{"formula": "tetragonal Ru2Si3", "sg": "P-4c2", "xc": "DFT-PBEsol", "length of lattice vector a [Å]": 5.550, "c-axis lattice parameter [Å]": 8.845, "D_calc [g/cm3]": 6.981, "mean NN distance [Å]": 2.320, "lab value": "a = 5.526, c = 8.823 Å (diffraction), density = 6.96 g/cm³ (tetragonal, 300 K)"}